DFT results

When intermetallic Mn₂CoNi [P2/m, #10] is calculated with SevenNet-l3i5 (machine-learned potential), the VRH shear modulus G is 134.1 GPa, the VRH Young's modulus is 344.0 GPa, the ν_VRH is 0.282, the polycrystalline longitudinal sound velocity is 7.027 km/s, the polycrystalline shear wave velocity is 3.871 km/s and the Debye temperature derived from elastic moduli is 585.6 K.
We ran DFT-PBEsol on cubic GeTe [Fm3̄m, #225] and found that its VRH shear modulus G is 47.51 GPa, its VRH Young's modulus is 111.8 GPa and its energy per atom referenced to the R3m structure is 7.58 meV per atom. In experiments on GeTe (R3m), the shear modulus is 20 GPa (resonant ultrasound spectroscopy at room temperature) and the Young's modulus is 50.9 GPa (resonant ultrasound spectroscopy at room temperature).
We ran DFT-PBEsol on Ag₂SiF₆ [Fm3̄m, #225] and found that its VRH shear modulus G is 8.60 GPa, its VRH Young's modulus is 24.26 GPa, its C11 is 55.31 GPa, its C12 is 39.42 GPa and its C44 is 9.08 GPa.
When CdCu3O4 [P3m1] is calculated with MACE-MPA-0 (machine-learned potential), the VRH shear modulus G is 14.05 GPa, the VRH Young's modulus is 40.40 GPa, the C11 is 131.4 GPa, the C12 is 106.3 GPa, the C13 is 87.45 GPa and the C33 is 143.5 GPa.
We ran DFT-PBE on tin silicide (SnSi₅) [Amm2, #38] and found that its VRH shear modulus G is 46.00 GPa and its VRH Young's modulus is 114.5 GPa.
We ran PET-MAD-S 1.6 (machine-learned potential) on LaYSb2 [P4/mmm] and found that its VRH shear modulus G is 31.22 GPa, its VRH Young's modulus is 79.00 GPa, its C11 is 96.15 GPa, its C12 is 53.78 GPa, its C13 is 18.14 GPa and its C33 is 132.7 GPa.
We ran PET-OMat-S (machine-learned potential) on titanium tungsten aluminum carbide (Ti₃W₃Al₂C₄) [P3̄m1, #164] and found that its VRH shear modulus G is 127.6 GPa, its VRH Young's modulus is 315.5 GPa, its C11 is 358.8 GPa, its C12 is 120.3 GPa, its C13 is 122.1 GPa and its C33 is 352.2 GPa.
We ran DFT-PBE on SnCSi₆ [P4̄2m, #111] (remark: doubtful) and found that its VRH shear modulus G is 45.63 GPa, its VRH Young's modulus is 117.1 GPa, its C11 is 143.9 GPa, its C12 is 70.83 GPa, its C13 is 61.13 GPa and its C33 is 139.0 GPa.